DFT results

Within SevenNet-0 (machine-learned potential), BaSrGa₂Ge₂ (barium strontium gallium germanide) (#99) is found to have an average volume per atom of 27.6 Å³/atom.
Within Stillinger-Weber (force field), ZnHg₂SeTe₂ (#44) (at 6 GPa) (remark: without LO-TO splitting) is found to have a highest-frequency Γ mode without LO–TO splitting of 321 cm^-1.
Within DFT-HSE06, CdAgAsS₄ (#82) (at the lattice parameters of AgZnAsS₄) is found to have a computed band-gap energy of 2.64 eV.
Within DFT-r2SCAN, Heusler Co₂MnSi (#225) ((110) plane strained biaxially by +4.5%, remaining dimensions unchanged) (remark: without LO-TO splitting) is found to have a highest-frequency Γ mode without LO–TO splitting of 304 cm^-1.
Within PET-OMat-S (machine-learned potential), intermetallic TaRuCoZn (#216) is found to have an average volume per atom of 13.9 Å³/atom.
Within DFT-PBEsol, LiBiS₂ (lithium bismuth sulfide) (#166) (under biaxial strain of +0.75% in the (0001) plane) is found to have a strain energy of 0.753 meV per atom and a mean biaxial stress (tension positive) of 0.801 GPa.
intermetallic MgTi₂Rh₃ (#123) was studied in HISS, where its DOS near EF (about ±0.2 eV) equals 0.468 states/eV per atom.
AuSr₂O₂Cl (#166) was studied in DFT-PBEsol (remark: without LO-TO splitting), where its highest-frequency Γ mode without LO–TO splitting equals 598 cm^-1.
Within DFT-HSE06, GaIn₃SbAs₃ (#38) is found to have an electron effective mass of 0.02 m₀.
ThOsH₆ (thorium osmium hydride) (#166) (at 6 GPa) was studied in DFT-r2SCAN, where its computed band-gap energy equals 2.46 eV.
Within HSE03, RbGe2N2I3 (Pmmn) is found to have a computed band-gap energy of 0.00 eV.
HfO2 (Pbcn) was studied in DFT-r2SCAN (remark: without LO-TO splitting), where its highest-frequency Γ mode without LO–TO splitting equals 787 cm^-1. Experimentally, HfO2 (monoclinic, P21/c) has a highest zone-centre phonon of 774 cm⁻¹ (highest Raman-active mode, Raman spectroscopy).
Within HISS, C40 NbSi2 (P6222) is found to have a computed band-gap energy of 0.00 eV. In experiments on NbSi2 (P6222), the band gap is 0 eV (a metal, no gap).
Within AM05, Y₂Ni₂Te (yttrium nickel telluride) (#187) is found to have a DOS near EF (about ±0.2 eV) of 1.199 states/eV per atom.
Within DFT-r2SCAN, Hf₃Ge₃N₈ (#166) (under biaxial strain of +1.5% in the (112̄0) plane) is found to have a lowest ω_opt(Γ) (< 0 if imaginary) of 82.05 cm^-1, an average ε∞ of 7.799 and a polarization-averaged long-wavelength refractive index of 2.793.
Within optB86b-vdW, NbBaP₂O₈ (#12) (remark: doubtful: a missing or small moment may come from starting with too little spin, or none) is found to have a DOS near EF (about ±0.4 eV) of 0.516 states/eV per atom.